Computed values

DFT-PBEsol predicts that trigonal Ti₂TaCu₃ in #156 has a lattice constant a of 2.741 angstrom, a c of 13.31 angstrom, a crystal density of 8.959 g cm⁻³, a mean distance to the closest neighbouring atom of 2.654 angstrom, a shortest Ti–neighbor distance in the first coordination shell of 2.675 angstrom and a maximum distance from Ti to its first-shell neighbors of 2.974 angstrom. In experiments on GaSe (P-6m2), the volume is 24.14 Å³/atom (diffraction). DFT (LDA) predicts that ε-GaSe has an atomic volume of 23.5 Å3/atom. AM05 predicts that zinc-blende InAs (+2% biaxial strain in the (110) plane) has an energy relative to the unstrained structure of 7.193 meV atom⁻¹ and an average of the two in-plane principal stresses (tension taken as positive) of 1.985 GPa. PET-OMat-S (machine-learned potential) predicts that tetragonal WMoO₆ in #123 has an atomic volume of 14.1 Å3/atom. DFT-PBE predicts that monoclinic Ti₃Mn₁₂Sn in #8 has a magnetic moment per atom of 0.24 μB/atom. DFT-PBEsol predicts that Zr4CoHg in I422 has a DOS near EF (about ±0.2 eV) of 1.235 states/eV per atom. In the lab, Ge (diamond cubic, Fd-3m) shows a highest zone-centre phonon of 300.5 cm⁻¹ (300 K, micro-Raman spectroscopy). DFT-PBEsol predicts that beta-tin Ge in I41/amd (remark: without LO-TO splitting) has a highest phonon wavenumber at q = 0 (without LO–TO splitting) of 178 cm^-1. DFT-PBE predicts that rhombohedral MnFe₂Co in #166 (remark: doubtful) has a DOS near EF (about ±0.2 eV) of 1.331 states/eV per atom, a mean Fermi velocity ⟨vF⟩ of 2.810 10⁵ m/s, a spin polarisation in the vicinity of the Fermi level of -10.85 % and a maximum site-projected spin moment of 1.837 μ_B.